DFT results

Measurements on CoO2 (Cm) find a volume of 10.12 Å³/atom (diffraction). We ran DFT (r2SCAN) on O1-CoO2 (space group P-3m1, No. 164) and found that its mean atomic volume is 10.2 Å³/atom.

We ran DFT (r2SCAN) on K3Fe2Ge2S8 (space group P-1) and found that its magnetization M is 0.00 Bohr magnetons per atom.

When rhombohedral Ca2Co3Zn6Al8 (space group R-3m, No. 166) is calculated with DFT (r2SCAN), the magnetization M is 0.00 Bohr magnetons per atom.

When KBaGaTe5 (space group I4) is calculated with hybrid DFT (HSE06), the calculated minimum direct band gap is 1.02 eV.

We ran r²SCAN+rVV10 on trigonal HgTlSi7As (space group P3m1, No. 156) and found that its E_form is 0.06 eV atom⁻¹.

When hexagonal Tl3V2Br9 (space group P6_3/mmc, No. 194) is calculated with r²SCAN+U+rVV10, the largest local moment is 1.81 μB, the magnetisation μ0M is 0.00 T and the energy of the lowest non-ferromagnetic order relative to the ferromagnetic state is -1 meV per magnetic atom.

We ran DFT-PBE on HfPtCu (space group Cmcm) (compare: elements) and found that its volume per atom (PBE) is 16.80 Å³/atom and its energy of formation calculated with the PBE functional is -0.765 eV atom⁻¹.

We ran DFT (r2SCAN) on MoPt5Si (space group P4/mmm) and found that its largest local moment is 1.17 μB, its magnetisation μ0M is 0.18 T, its absolute spin polarisation at the Fermi level is 46 % and its energy of the lowest non-ferromagnetic order relative to the ferromagnetic state is 9 meV per magnetic atom.

We ran DFT (r2SCAN) on orthorhombic Lu2Ni2Zn (space group Immm, No. 71) and found that its magnetization M is 0.00 Bohr magnetons per atom.

We ran DFT (r2SCAN) on gamma′-Ni3Ga and found that its mean atomic volume is 11.1 Å³/atom.

We ran DFT (r2SCAN) on orthorhombic Lu3Pt4Si4 (space group Immm, No. 71) and found that its E_form is -1.15 eV atom⁻¹.

When trigonal Na7SnAs (space group P3m1, No. 156) is calculated with DFT-PBE, the magnetization M is 0.00 Bohr magnetons per atom.